Simulation summary

* LaNi<sub>2</sub>Ge<sub>2</sub> (space group I4/mmm, #139): r²SCAN calculated band gap 0.00 eV [experimental value: band gap 0 eV (a metal, no gap)]
* Li7Au2Ta15O44 (space group P1): r2SCANh calculated band gap 2.10 eV
* PbMg23N16 (space group P1): r2SCANh calculated band gap 1.44 eV
* KNa<sub>2</sub>CuGe<sub>3</sub>Si (space group Pmn2<sub>1</sub>, #31): HSE06 calculated band gap 1.21 eV
* Sn<sub>3</sub>GeO<sub>8</sub> (space group P-42<sub>1</sub>m, #113): HSE06 calculated band gap 2.83 eV
* Ba<sub>31</sub>CaTi<sub>7</sub>SiN<sub>32</sub> (space group P1, #1): r2SCANh calculated band gap 1.89 eV
* LaMgAgAs<sub>2</sub> (space group P3m1, #156): HSE06 calculated band gap 1.16 eV
* HgZn<sub>3</sub>Si<sub>12</sub>P<sub>3</sub> (space group P-31m, #162): HSE06 calculated band gap 0.85 eV
* Ba4SrO5 (space group I4/m): PBE0 calculated band gap 4.20 eV
* GdHg7Zn8PSe8S7 (space group Cm): HSE06 calculated band gap 1.39 eV
* RbMg2BiTe (space group Pnma): HSE06+D3 calculated band gap 1.46 eV
* LiV<sub>6</sub>O<sub>7</sub> (space group C2/m, #12): r²SCAN calculated band gap 0.00 eV
* Zr<sub>2</sub>O<sub>3</sub>(OH)<sub>2</sub> (space group P2<sub>1</sub>/c, #14): DD-r2SCANH with spin-orbit coupling calculated band gap 6.61 eV
* SrIn<sub>2</sub>GeN<sub>4</sub> (space group I-42m, #121): HSE06 calculated band gap 1.29 eV
* SrCa<sub>7</sub>PbCu<sub>7</sub>F<sub>32</sub> (space group P2, #3): r2SCAN+U calculated band gap 2.36 eV
* SiS<sub>2</sub> (silicon(IV) sulfide) (space group P4<sub>2</sub>/nmc, #137): an optimally tuned hybrid calculated band gap 3.47 eV
* RbCaAl3Si5O16 (space group P3): r2SCAN+rVV10 calculated band gap 3.74 eV
* Rb<sub>7</sub>Er<sub>6</sub>IrS<sub>14</sub> (space group R-3, #148): HSE06 (remark: 4f levels left out) calculated band gap 2.87 eV
* K<sub>3</sub>InSb<sub>2</sub> (space group P2<sub>1</sub>/c, #14): HSE06 calculated band gap 0.89 eV
* scheelite-type hafnium orthosilicate: GW (G₀W₀@r2SCAN) calculated band gap 7.55 eV [experimental value: HfSiO4 (amorphous): band gap 6.0 eV]
* PbF<sub>3</sub> (space group P2/c, #13): HSE06+D3 calculated band gap 3.42 eV
* ZnBe<sub>3</sub>Te<sub>4</sub> (space group P-43m, #215): DD-r2SCANH with spin-orbit coupling calculated band gap 2.70 eV
* Ge6Si6PoS23 (space group P1): r2SCANh calculated band gap 2.47 eV
* Ta<sub>14</sub>Ni<sub>35</sub>Pd<sub>6</sub>Cu (space group Pm, #6): r²SCAN calculated band gap 0.00 eV
* L12 Pt<sub>3</sub>Sn: r²SCAN calculated band gap 0.00 eV
* Sr<sub>3</sub>SbBr<sub>3</sub> (space group I4<sub>1</sub>32, #214): r2SCAN+rVV10 calculated band gap 1.78 eV
* KHfTi<sub>2</sub>N<sub>4</sub> (space group P2<sub>1</sub>/m, #11): r²SCAN calculated band gap 0.00 eV
* Ba2ZrTiO6 (space group Fm-3m): HSE06 calculated band gap 3.90 eV [experimental value: Ba2ZrTiO6 (alloy, Pm-3m): band gap 3.3 eV (diffuse reflectance)]
* Cu<sub>4</sub>TiTe<sub>2</sub>S<sub>2</sub> (space group Fmm2, #42): HSE06 calculated band gap 1.53 eV
* Mg<sub>31</sub>Zn<sub>8</sub>RuO<sub>40</sub> (space group P4/mmm, #123): HSE06 calculated band gap 2.62 eV
* Lu<sub>3</sub>YO<sub>6</sub> (space group R3, #146): r²SCAN calculated band gap 4.72 eV
* K2Mo3O10 (space group C2/c): r2SCAN0 calculated band gap 6.08 eV